Computed values

| Crystal | Symmetry | Case | measured | Functional | Remark | Result |
|---|---|---|---|---|---|---|
| pyrite-type PdSe₂ | - | - | - | GGA-PBE | - | density of states within about 0.4 eV of the Fermi energy 0.590 states/eV per atom |
| Al2PAs | R-3m | - | - | GGA-PBEsol | - | compression modulus 99 GPa |
| Cu₂CaGeTe₄ | #121 | P = 4 GPa | - | GGA-PBEsol | - | calculated density 6.433 g/cm3; average nearest-neighbor distance 2.665 Å; average Ca-site bond length (4 nearest neighbors) 3.204 Å |
| NbPtS₄ | #10 | - | - | DFT-LDA | - | density of states within about 0.2 eV of the Fermi energy 0.609 states/eV per atom |
| PbSe | - | two-dimensional structure, -1% in-plane uniaxial strain perpendicular to the shortest lattice vector | - | GFN1-xTB (tight binding) | - | energy difference ΔE with respect to the unstrained lattice 0.494 meV per atom; uniaxial stress as force per unit width (positive for tension) -0.375 N/m |
| AgGaSSe | #6 | under biaxial strain of -0.75% in the (010) plane | - | PBE+D3(BJ) | - | unit cell dimension b 3.812 Å; unit-cell parameter c 10.33 Å; calculated density 6.383 g/cm3; average nearest-neighbor distance 2.528 Å; d_min(Ag–first shell) 2.506 Å; lattice strain Δd/d0 of the (010) planes 0.696 % |
| W₃ZrS₄Se₄ | #187 | under biaxial strain of +2.4% in the (0001) plane | - | PBE+D3(BJ) | - | calculated band-gap energy 0.00 eV |
| Ge₃SSeTe | #156 | under biaxial strain of -0.75% in the (112̄0) plane | - | HSE06@PBE | - | calculated minimum vertical band gap 0.875 eV |
| ZnCdIn4Se8 | C2 | - | - | HSE06@PBE | - | calculated band-gap energy 1.75 eV |
| Ag₂Cu₃PdSn₂ | #6 | - | - | GGA-PBE | - | E_form -0.06 eV/atom |
| TaP | Fm-3m | - | - | MACE-MPA-0 (machine-learned potential) | - | atomic volume 14.8 Å³/atom |
| CaC2-type BaO₂ | - | -1% axial strain in the [100] direction | unstrained BaO2 (I4/mmm): refractive index 1.775 (at 589 nm, middle principal value) | GGA-PBEsol | - | minimum optical phonon frequency ω_min at the Γ point (imaginary modes negative) 166.1 cm⁻¹; mean electronic dielectric constant ε∞ 3.673; long-wavelength refractive index n∞ averaged over polarisation directions 1.916 |
| HfZrS₄ | #164 | - | - | PBE+D3(BJ) | - | static εr 33.6 |
| Ir₃Co₂Al₅ | #12 | - | - | PET-OMat-S (machine-learned potential) | - | minimum optical phonon frequency ω_min at the Γ point (imaginary modes negative) 117.4 cm⁻¹ |
| PdInAl | #216 | - | - | SCAN | - | density of states within about 0.2 eV of the Fermi energy 0.355 states/eV per atom; mean magnitude of the group velocity on the Fermi surface 12.05 10⁵ m/s |
| WMo₃S₈ | #187 | +1% biaxial strain in (0001), no Poisson relaxation | - | PBE0@PBE | - | calculated minimum vertical band gap 2.815 eV |
| ScLuAl₂O₆ | #121 | - | - | GGA-PBE | - | hole effective mass (harmonic mean over directions) 1.142 m_0 |
| Bi₃TiAl₂O₉ | #123 | - | - | vdW-DF-C09 | doubtful | density of states within about 0.4 eV of the Fermi energy 0.184 states/eV per atom |
| A15 Mo₃Ir | - | - | - | GGA-PBEsol | - | density of states within about 0.2 eV of the Fermi energy 1.168 states/eV per atom |
| Ba₂LaTaO₆ | #148 | - | - | r²SCAN | doubtful | effective mass of electrons 0.84 m_0 |
| In₄As₃Sb | #38 | under biaxial strain of -1.5% in the (001) plane | - | PET-OMat-S (machine-learned potential) | - | atomic volume 30.9 Å³/atom |
| cubic ZrO₂ | - | - | - | MS2 | - | effective mass of electrons 0.83 m_0 |
| In₂GaAlO₆ | #146 | - | - | HSE | - | calculated minimum vertical band gap 3.656 eV |
| YScInN₃ | #156 | - | - | GGA-PBEsol | - | E_form -1.21 eV/atom |
| LaAlO₃ | #140 | +3% axial strain in the [001] direction | unstrained LaAlO3 (Pm-3m): volume 11.08 Å³/atom (diffraction) | PET-MAD-S 1.6 (machine-learned potential) | - | atomic volume 11.0 Å³/atom |
| HfZrO₄ | #7 | -0.5% axial strain in the [001] direction | - | GGA-PBE | - | atomic volume 11.4 Å³/atom |
| LiGaTe₂ | #166 | at the lattice parameters of InGaTe₂ | - | SCAN | - | density of states within about 0.2 eV of the Fermi energy 0.324 states/eV per atom; mean magnitude of the group velocity on the Fermi surface 3.574 10⁵ m/s |
| TiTaGe2 | Amm2 | - | - | GGA-PBEsol | - | cell parameter a 8.406 Å; unit-cell parameter c 5.115 Å; calculated density 9.639 g/cm3; average nearest-neighbor distance 2.698 Å |
| CaPdCoP₂ | #119 | - | - | PET-OMat-S (machine-learned potential) | - | compression modulus 110 GPa |
| ScAlBN₃ | #63 | - | - | r²SCAN+rVV10 | doubtful: it includes the strain energy of another functional's geometry | E_form -1.17 eV/atom |
| Mg₄SnSiO₈ | #156 | +1.5% axial strain in the [0001] direction | - | GGA-PBEsol | - | cell parameter a 6.001 Å; unit-cell parameter c 5.100 Å; calculated density 3.884 g/cm3; average nearest-neighbor distance 1.868 Å; d_min(Si–first shell) 1.662 Å; longest Si–neighbour distance in the first coordination sphere 1.667 Å |
| Cu₃FeSb₂ | #99 | - | - | MACE-MPA-0 (machine-learned potential) | - | minimum optical phonon frequency ω_min at the Γ point (imaginary modes negative) 71.92 cm⁻¹ |